crystal; space group; functional; result; measured
sulvanite Cu3VS4; -; BLYP; frequency of the highest optical mode at Γ with LO–TO splitting 425 cm⁻¹; -
cubic LiCu3TiS4; P-43m, no. 215; rVV10; length of lattice vector a 5.516 Å; a = 5.506 Å (single crystal, 293 K, single-crystal X-ray diffraction)